revTPSS predicts that Co2RhNi (space group No. 156) has a magnetic moment of 1.20 μB per atom.

DFT (PBEsol) predicts that PdCo3 (space group No. 164) (+3% [0001] uniaxial strain) has a magnetic moment of 1.32 μB per atom.

DFT-LDA predicts that ZrVSSe3 (space group No. 156) has a magnetic moment of 0.15 μB per atom.

WC gives C15 Co2Sc a magnetic moment of 0.33 μB per atom.

PW91 predicts that FePd (space group No. 221) (cell parameters taken from CoFe) has a magnetic moment of 1.46 μB per atom. When unstrained Fe0.5Pd0.5 (alloy, Fm-3m) is measured, the saturation moment per atom is 1.604 μB.

revTPSS predicts that CrNbN2 (space group No. 123) has a magnetic moment of 0.57 μB per atom.

DFT (PBEsol) gives a sheet of V2CO2 a magnetic moment of 0.13 μB per atom.

r2SCAN meta-GGA predicts that CoPtNiAl3 (space group Amm2) has a magnetic moment of 0.25 μB per atom.

DFT (PBEsol) gives a two-dimensional structure of VBiBr6 (uniaxial strain of +3% parallel to the shortest primitive vector, no Poisson relaxation) a magnetic moment of 0.25 μB per atom.

DFT (PBE) predicts that NiCo3Fe4 (space group No. 229) (+1% [111] uniaxial strain) has a magnetic moment of 2.11 μB per atom.

DFT (PBEsol) gives ZnMn3C (space group No. 221) (AFM stacking of FM (111) layers) a magnetic moment of 0.00 μB per atom. In the lab, ZnMn3C (perovskite, Pm-3m) shows a saturation moment per atom of 0.6 μB.

DFT-LDA gives MnP-type FeAs (space group Pnma) (-2.4% biaxial strain in the (010) plane) a magnetic moment of 0.00 μB per atom.

DFT (PBEsol) gives MnLiSb2 (space group No. 129) (cell parameters taken from MgMnSb2) a magnetic moment of 0.00 μB per atom.

DFT (PBEsol) predicts that Sr2RuTaO6 (space group P4/mmm) (+1.6% biaxial strain in the (001) plane, other dimensions held) has a magnetic moment of 0.10 μB per atom.

DFT (PBEsol) predicts that CoK2I4 (space group No. 11) (under biaxial strain of +0.8% in the (001) plane) has a magnetic moment of 0.43 μB per atom.

BLYP predicts that VZnSrO4 (space group No. 107) has a magnetic moment of 0.11 μB per atom.

PBE+U predicts that NiMnHg2F10 (space group No. 14) has a magnetic moment of 0.36 μB per atom.

DFT (PBE) gives AlCeSrO4 (space group No. 107) a magnetic moment of 0.14 μB per atom.

DFT (PBEsol) predicts that CoIrRu (space group No. 156) (-2.25% biaxial strain in (0001), no Poisson relaxation) has a magnetic moment of 0.00 μB per atom.

r2SCAN meta-GGA gives Ni2PdFe (space group No. 160) (-3% [0001] uniaxial strain) a magnetic moment of 1.20 μB per atom.

r2SCAN meta-GGA gives Fe2PtNi (space group Pmmm) (+4.5% biaxial strain in the (010) plane) a magnetic moment of 1.80 μB per atom.

DFT-LDA gives Fe3S4 (space group Fd-3m) a magnetic moment of 0.23 μB per atom.

LDA+U predicts that SrCaRu2O6 (space group Imm2) has a magnetic moment of 0.21 μB per atom.

r2SCAN meta-GGA gives A-type Gd2O3 (under biaxial strain of -1% in the (0001) plane) a magnetic moment of 2.80 μB per atom.

DFT (PBEsol) predicts that CdMg2CuO4 (space group Pm) has a magnetic moment of 0.12 μB per atom.

DFT (PBEsol) gives Co4Ir2MoW (space group No. 38) ([001], [100] shear strain component = +2.4%) a magnetic moment of 0.18 μB per atom.

DFT-LDA gives CdCuW2O8 (space group P2) a magnetic moment of 0.08 μB per atom.

r2SCAN meta-GGA predicts that PtMn3CaO6 (space group No. 167) has a magnetic moment of 0.00 μB per atom.

PBE+U predicts that PbFe2SnO6 (space group R3) (-0.8% uniaxial strain along [0001]) has a magnetic moment of 0.00 μB per atom.

r2SCAN meta-GGA gives TaVS5 (space group Pmm2) a magnetic moment of 0.03 μB per atom.

rev-vdW-DF2 gives Mo2Ti2CN3 (space group No. 156) (-1.5% axial strain along [0001] at fixed cross-section) (remark: doubtful) a magnetic moment of 0.11 μB per atom.

WC gives Co3Ir (space group No. 187) (under biaxial strain of -1% in the (0001) plane) a magnetic moment of 1.20 μB per atom.